Rb4Sb2S5 (space group Cm) | r²SCAN+rVV10 shifted to the HSE06 gap | long-wavelength limit of the optical refractive index n_∞: 2.03 | high-frequency dielectric constant ε_∞: 4.13 | RI at 589 nm: 2.14 | optical anisotropy Δn in the long-wavelength limit: 0.125 | birefringence at a wavelength of 589 nm: 0.155 | Abbe number: 12
BaCoCm2S5 (space group I4/mcm) | r²SCAN | effective hole mass parallel to the ab plane: 0.76 m0 | m*_h,∥c: 1.3 m0
Ru2Sb3As (space group Pm) | r²SCAN | second-order elastic constant C11: 259 GPa | second-order elastic constant C12: 84.2 GPa | second-order elastic constant C13: 90.0 GPa | second-order elastic constant C22: 218 GPa | second-order elastic constant C23: 36.8 GPa | second-order elastic constant C33: 309 GPa
ScVGe (space group P4/nmm) | r²SCAN | unscreened plasma frequency: 3.30 eV | rms Fermi velocity ⟨v_F²⟩^(1/2): 3.87 ×10⁵ m/s | ρλ: 18.4 ×10⁻¹⁶ Ω m² | lowest free-carrier plasma energy: 2.31 eV | maximum plasma frequency: 3.70 eV | ρλ product along the best axis: 15.1 ×10⁻¹⁶ Ω m²
Ag4SeF2 (space group Fdd2) | HSE06 | computed smallest valence-to-conduction band separation at the same k-point: 0.49 eV | computed band gap with SOC: 0.46 eV | computed minimum direct band gap with spin-orbit coupling: 0.48 eV
Y2Ni3Si5 (space group Ibam) | r²SCAN | average Bader charge of Y: 1.68 e | average Bader charge of Ni: -0.83 e | average Bader charge of Si: -0.17 e
AgCuSb2Se4 (space group C2) | r²SCAN+rVV10 | silver 4d density of states at the Fermi energy per eV per silver atom: 0.004 | copper 3d density of states at the Fermi energy per eV per copper atom: 0.019 | antimony 5s density of states at the Fermi energy per eV per antimony atom: 0.005 | antimony 5p density of states at the Fermi energy per eV per antimony atom: 0.014 | selenium 4p density of states at the Fermi energy per eV per selenium atom: 0.016
K2HgO2 (space group I4/mmm) | r²SCAN | mean atomic volume: 21.2 Å³ per atom [experimental value: volume 21.47 Å³/atom (diffraction)]
Na3BP2O8 (space group C2/c) | r²SCAN | electron effective mass at 17° from the normal to the bc plane: 0.55 m0 | electron effective mass along b: 0.56 m0 | conduction-band effective mass at 17° from the c axis: 0.58 m0
Cs2ThI4Br2 (space group C2/m) | r²SCAN+rVV10 shifted to the HSE06 gap | long-wavelength limit of the optical refractive index n_∞: 1.94 | high-frequency dielectric constant ε_∞: 3.77 | RI at 589 nm: 2.01 | optical anisotropy Δn in the long-wavelength limit: 0.055 | birefringence at a wavelength of 589 nm: 0.073 | Abbe number: 19
Sr2IrCuC (space group P4/mmm) | r²SCAN | optical absorption per unit volume of a small spherical particle in water between 400 and 700 nm: 25 μm²/μm³ | optical absorption per unit volume of a small spherical particle in water between 700 and 1350 nm: 6.6 μm²/μm³
TaCo9Al2 (space group P4/mmm) | r²SCAN | electric field gradient V_zz at Ta: 2.46 ×10²¹ V/m² | EFG asymmetry parameter η at the Ta site: 0.00 | Ta quadrupolar coupling constant C_Q (absolute value): 188 MHz | highest ν_NQR(Ta): 40.3 MHz | electric field gradient V_zz at Al: -0.25 ×10²¹ V/m² | EFG asymmetry parameter η at the Al site: 0.00